DFT results

Compound, Space group, System, experimental value, Theory, Remark, Result
GaIn2P3, Pmm2, "neutral Ga vacancy (V_Ga), 24-atom cell", -, HSE06, doubtful, calculated widest gap near the Fermi level 1.138 eV
AlSnO3, P-31m, "Zn substituting for Al, 1 in 6", -, HSE06, -, calculated widest gap near the Fermi level 2.800 eV; calculated gap between filled and empty levels 0.000 eV; net spin moment of the cell 1 μB; largest spin moment on one atom 0.126 μB
Al3GaP2As2, P-4m2, "substitutional In impurity at the Al site (In_Al) (next to 4 As), 1 in 12", -, HSE06, -, calculated widest gap near the Fermi level 2.166 eV; calculated gap between filled and empty levels 2.166 eV
ScLi3B2O6, P21/c, -, -, HSE06, -, calculated widest gap near the Fermi level 6.710 eV; calculated gap between filled and empty levels 6.710 eV
SnHfGe2O7, C2, "neutral Ge vacancy, 33-atom cell", -, DD-r²SCANH, -, calculated widest gap near the Fermi level 3.994 eV; calculated gap between filled and empty levels 3.994 eV
AuAgC4N4, P2/c, "As substituting for N (site 2 of 2), 1 in 16", -, r²SCAN+D3(BJ)-ATM, -, calculated widest gap near the Fermi level 2.681 eV; calculated gap between filled and empty levels 2.681 eV
YTaN2O, Pmc21, -, "YTaN2O (alloy, Pnma): band gap 2.1 eV (diffuse reflectance)", TM, -, calculated widest gap near the Fermi level 2.480 eV; calculated gap between filled and empty levels 2.480 eV
post-perovskite MgGeO3, -, "substitutional Sr impurity at the Mg site (Sr_Mg), 1 in 6", "undoped MgGeO3 (Pbca): optical gap 5.68 eV (polycrystal, 295 K, diffuse reflectance)", HISS, -, calculated widest gap near the Fermi level 5.616 eV; calculated gap between filled and empty levels 5.616 eV
AuKI4, P21/c, -, -, HSE06, -, calculated widest gap near the Fermi level 2.023 eV; calculated gap between filled and empty levels 0.952 eV
CaZnO2, Pnma, "Lu substituting for Ca, 1 in 8", -, HSE06, -, calculated widest gap near the Fermi level 3.295 eV; calculated gap between filled and empty levels 0.000 eV
ordered In0.625Al0.375As, P222, "neutral Al on the In site (Al_In) (site 3 of 4), 32-atom cell", -, r2SCAN, -, calculated widest gap near the Fermi level 1.006 eV; calculated gap between filled and empty levels 1.006 eV
AuRbCsP, P21/m, -, -, HSE06, -, calculated widest gap near the Fermi level 1.392 eV; calculated gap between filled and empty levels 1.392 eV
Y2La4O9, Cm, "neutral O vacancy (V_O) (site 9 of 9), 30-atom cell", -, HSE06, -, calculated widest gap near the Fermi level 3.425 eV; calculated gap between filled and empty levels 1.532 eV
ZnBeTe2, P-4m2, "neutral Zn vacancy (V_Zn), 32-atom cell", -, PBEsol+D3(BJ), "doubtful: the moment doesn't fit the electron count, so bands are partly filled on this k-mesh", calculated widest gap near the Fermi level 1.576 eV; calculated gap between filled and empty levels 0.000 eV
ZnTe, P6422, -, ZnTe (F-43m): band gap 2.26 eV (bulk), DD-r²SCANH, -, calculated widest gap near the Fermi level 1.420 eV; calculated gap between filled and empty levels 1.420 eV
Sr2PbO4-type SnCd2O4, -, "substitutional Be impurity at the Sn site (Be_Sn), 1 in 4", -, r2SCAN, -, calculated widest gap near the Fermi level 0.493 eV; calculated gap between filled and empty levels 0.070 eV
BaBe2ZnB2O6F2, P-3, "neutral Zn-on-Be antisite, 42-atom cell", -, HSE06, -, calculated widest gap near the Fermi level 6.778 eV; calculated gap between filled and empty levels 6.778 eV
In3Al2AsSb4, C2, -, -, r²SCAN+SOC, -, calculated widest gap near the Fermi level 0.588 eV; calculated gap between filled and empty levels 0.588 eV
Ga2S2Te, I41md, "substitutional Sn impurity at the Te site (Sn_Te), 1 in 6", -, r2SCAN, -, calculated widest gap near the Fermi level 0.956 eV; calculated gap between filled and empty levels 0.754 eV
Rb3FrTe2, P-4m2, "neutral Rb vacancy (V_Rb) (site 3 of 3), 24-atom cell", -, MGGAC, -, calculated widest gap near the Fermi level 2.580 eV; calculated gap between filled and empty levels 0.000 eV
AlGa6P3As4, Imm2, "substitutional Ge impurity at the Ga site (Ge_Ga) (site 1 of 6), 1 in 12", -, MS1, -, calculated widest gap near the Fermi level 0.958 eV; calculated gap between filled and empty levels 0.000 eV
WHgO4, C2/c, "substitutional Zn impurity at the Hg site (Zn_Hg), 1 in 4", -, LDA, -, calculated widest gap near the Fermi level 2.492 eV; calculated gap between filled and empty levels 2.492 eV
ordered PbS0.625Se0.375, P-1, -, -, HSE06, -, calculated widest gap near the Fermi level 0.834 eV; calculated gap between filled and empty levels 0.834 eV
CoCu2SiO5, C2/m, "neutral Si on the Co site (Si_Co), 36-atom cell", -, HSE06, -, calculated widest gap near the Fermi level 0.409 eV; calculated gap between filled and empty levels 0.096 eV; net spin moment of the cell 15 μB; largest spin moment on one atom 2.699 μB